First-principles data

Mn2CoGe (F-43m), +3% shear strain between [110] and [001]; MACE-MPA-0 (machine-learned potential) (remark: without LO-TO splitting); maximum zone-center phonon frequency (no LO-TO splitting) 253 1/cm
Sc2Ni2Si (Immm); HSE06 (remark: without LO-TO splitting); maximum zone-center phonon frequency (no LO-TO splitting) 370 1/cm
AgSn2 (Pnnm); PBEsol (remark: without LO-TO splitting); maximum zone-center phonon frequency (no LO-TO splitting) 175 1/cm
Sn₅S₂Se₂Te (R3m, no. 160); r2SCAN (remark: without LO-TO splitting); maximum zone-center phonon frequency (no LO-TO splitting) 219 1/cm
SrCoF6 (R-3m), +2.25% uniaxial strain along [1-100]; r2SCAN (remark: without LO-TO splitting); maximum zone-center phonon frequency (no LO-TO splitting) 582 1/cm
intermetallic CaScZn₄ (Pmmm, no. 47), biaxially strained by +2% in the (001) plane, cell otherwise fixed; PBEsol (remark: without LO-TO splitting); maximum zone-center phonon frequency (no LO-TO splitting) 218 1/cm
PtNi4 (I4/m), -4.5% uniaxial strain along [110]; SevenNet-0 (machine-learned potential) (remark: without LO-TO splitting); maximum zone-center phonon frequency (no LO-TO splitting) 247 1/cm
BaMg3La2 (P4/mmm), -4.5% uniaxial strain along [110]; HSE06 (remark: without LO-TO splitting); maximum zone-center phonon frequency (no LO-TO splitting) 214 1/cm
magnesium cadmium zinc selenide (Mg₂CdZnSe₄) (Amm2, no. 38); r2SCAN+D3(BJ) (remark: without LO-TO splitting); maximum zone-center phonon frequency (no LO-TO splitting) 309 1/cm
silver cadmium indium selenide (AgCd₂InSe₄) (Cm, no. 8); PBEsol (remark: without LO-TO splitting); maximum zone-center phonon frequency (no LO-TO splitting) 212 1/cm
Ag2Ga2SeSTe2 (C2), +0.5% biaxial strain in the (001) plane; PBEsol (remark: without LO-TO splitting); maximum zone-center phonon frequency (no LO-TO splitting) 310 1/cm
intermetallic Ti₂CuZn (I4/mmm, no. 139); PET-OMat-S (machine-learned potential) (remark: without LO-TO splitting); maximum zone-center phonon frequency (no LO-TO splitting) 244 1/cm
indium gallium nitride (InGaN₂) (P2/m, no. 10); r2SCAN (remark: without LO-TO splitting); maximum zone-center phonon frequency (no LO-TO splitting) 664 1/cm
cobalt platinum germanide (CoPt₇Ge₂) (Cm, no. 8); SevenNet-0 (machine-learned potential) (remark: without LO-TO splitting); maximum zone-center phonon frequency (no LO-TO splitting) 235 1/cm
wurtzite CdTe (P6₃mc, no. 186), uniaxial [0001] strain of -0.5%; sX-LDA (remark: without LO-TO splitting); maximum zone-center phonon frequency (no LO-TO splitting) 150 1/cm [expt.: unstrained CdTe (F-43m): highest zone-centre phonon 141 cm⁻¹ (Raman scattering)]
Cd₄SSe₂Te (C2/m, no. 12); PBEsol (remark: without LO-TO splitting); maximum zone-center phonon frequency (no LO-TO splitting) 195 1/cm